InGa₃P₃Sb in P3m1 by BEEF-vdW -> Hill shear modulus 34.43 GPa, VRH-averaged elastic modulus E 86.29 GPa, second-order elastic constant C11 105.8 GPa, second-order elastic constant C12 40.45 GPa, second-order elastic constant C13 25.06 GPa, second-order elastic constant C33 131.8 GPa
PdIn in Pnma by PBEsol -> atomic volume 17.8 Å^3/atom
KHfTe₂ in R3m by r²SCAN -> second-order elastic constant C13 25.30 GPa, second-order elastic constant C33 66.67 GPa, second-order elastic constant C44 23.17 GPa, Voigt-Reuss-Hill Poisson ratio ν_VRH 0.260, polycrystalline longitudinal sound velocity 3.267 km/s, transverse wave speed cT in a polycrystalline solid 1.860 km/s
NaAlSnPbO₆ in R3 by PBEsol -> atomic volume 11.9 Å^3/atom
RbLuS₂ in P6₃/mmc by HSE06 -> atomic volume 26.5 Å^3/atom [measured: RbLuS2 (R-3m): volume 26.25 Å³/atom (293 K, diffraction)]
RuSi₂ in Fm3̄m by PBEsol+SOC -> near-Fermi-level density of states (DOS, window half-width ≈ 0.2 eV) 0.732 states/eV per atom, average electron speed at the Fermi level 5.679 10⁵ m/s
Re₃Fe₃Ga₂ in Pmmm by MACE-MPA-0 (machine-learned potential) (remark: without LO-TO splitting) -> highest Γ-point phonon frequency 222 1/cm
BeCd6S7 in R3 by PBEsol -> me* 0.15 m₀
CuGeF6 in R-3 by PBEsol -> spin polarization near the Fermi level -99.20 %, largest on-site spin moment 0.773 μB
SnSi₂ in I4/mmm by PBEsol -> atomic volume 18.9 Å^3/atom
LaSeO in Cmce by PBEsol -> onset of the high-absorption region (α ≥ 10/μm) 1.790 eV, reflectivity at 589 nm 30.55 %, n at 589 nm 3.282, optical extinction coefficient at a wavelength of 589 nm 0.752, n at 193 nm 2.463, optical extinction coefficient at a wavelength of 193 nm 1.587
C₂₀H₂₀S₂ in P1̄, pressurized to 2 GPa by PET-MAD-S 1.6+D3(BJ) (machine-learned potential) -> atomic volume 8.3 Å^3/atom [measured: C20H20S2 (P-1) at ambient pressure: volume 10.03 Å³/atom (300 K, diffraction)]
Mo₆IrRh in Pm3̄ by HISS+SOC -> atomic volume 14.9 Å^3/atom
Pt3ZrTeSe7 in P3m1, +3% uniaxial strain along [11-20] by r²SCAN+D3(BJ) -> lattice parameter a 3.785 angstrom, unit cell dimension c 21.68 angstrom, volumetric mass density 8.230 g/cm^3, ⟨dNN⟩ 2.572 angstrom, minimum distance from Se to its nearest neighbors 2.513 angstrom, longest Se–neighbour distance in the first coordination sphere 2.711 angstrom
InAlPSb in P3m1 by r²SCAN -> computed band-gap energy 0.43 eV
ordered Hg₀.₆Cd₀.₄S in R3m by rev-vdW-DF2 -> atomic volume 24.0 Å^3/atom